DFT results

With DFT-LDA, we obtain for a neutral Zn self-interstitial (Zn_{i}) in MgS5TeZn5 in P3m1 (48-atom cell, from the pure elements) (remark: doubtful: it includes the strain energy of another functional's geometry) a formation energy of 1.9 eV.
Calculations on the Nb2Te3 (100) surface in C2/m (12.4 Å film) with HSE (remark: doubtful: it includes the strain energy of another functional's geometry) yield a surface energy of 0.0 J/m².
Calculations on the IrNb (101) surface in P4/mmm (11.4 Å film) with rVV10 (remark: doubtful: it includes the strain energy of another functional's geometry) yield a surface energy of 2.4 J/m².
Calculations on the (001) surface of Pt7Ag5 in C2/m (13.7 Å film) with HSE (remark: doubtful) yield a work function of 5.3 eV.
Calculations on the InMgSr3 (001) surface in Cmcm (11.5 Å film) with HSE yield a density of states within about 0.2 eV of the Fermi level of 0.555 states/eV per atom.
With v2-sregTM, we obtain for CuMgZr4 in P4/mmm a density of states within about 0.4 eV of the Fermi level of 0.848 states/eV per atom.
With GGA-PBEsol, we obtain for the BaGe4Pd4 (001) surface in I4/m (9.5 Å film) a density of states within about 0.2 eV of the Fermi level of 0.601 states/eV per atom.
Calculations on substitutional Ti on the Zr site (Ti_{Zr}) in N2Sc3Sn2Zr in P3m1 (1 in 4) with MACE-MPA-0 (machine-learned potential) yield a substitution energy of 0.2 eV.
With GGA-PBEsol, we obtain for a thin (10-11)-oriented layer of Pt2Sn5 (about 8 Å thick, with Pb for the outermost Sn) a mean distance to the nearest neighbour of 2.740 Å, a height between the outermost atoms of 7.063 Å and a distance from a replaced site to the nearest atom of the rest of the film of 2.951 Å.
Calculations on AgCsO in I4/mmm with HSE yield a volume of 28 Å³ per atom. Measurements on it find a volume of 26.96 Å³/atom (diffraction).
With r²SCAN, we obtain for Au9Sn2W in R3 (far pair) a lattice constant a of 10.16 Å, a lattice constant c of 14.62 Å and a shortest distance between the two W atoms of 4.861 Å.
With GFN1-xTB (tight binding), we obtain for ordered Ga0.75Al0.25P0.5As0.5 in Fmm2 a volume of 23 Å³ per atom.
Calculations on Mo8W in I4/mmm with HSE yield a density of states within about 0.4 eV of the Fermi level of 0.469 states/eV per atom.
Calculations on CdMgO3Zn in Cmc21 with MACE-MPA-0 (machine-learned potential) yield a formation energy of -1.8 eV per atom.
Calculations on AmI2 in P21/c with HSE yield a magnetic moment of 2.3 μB per atom.
Calculations on RbScGaF7 in Amm2 with r²SCAN yield a volume of 13 Å³ per atom.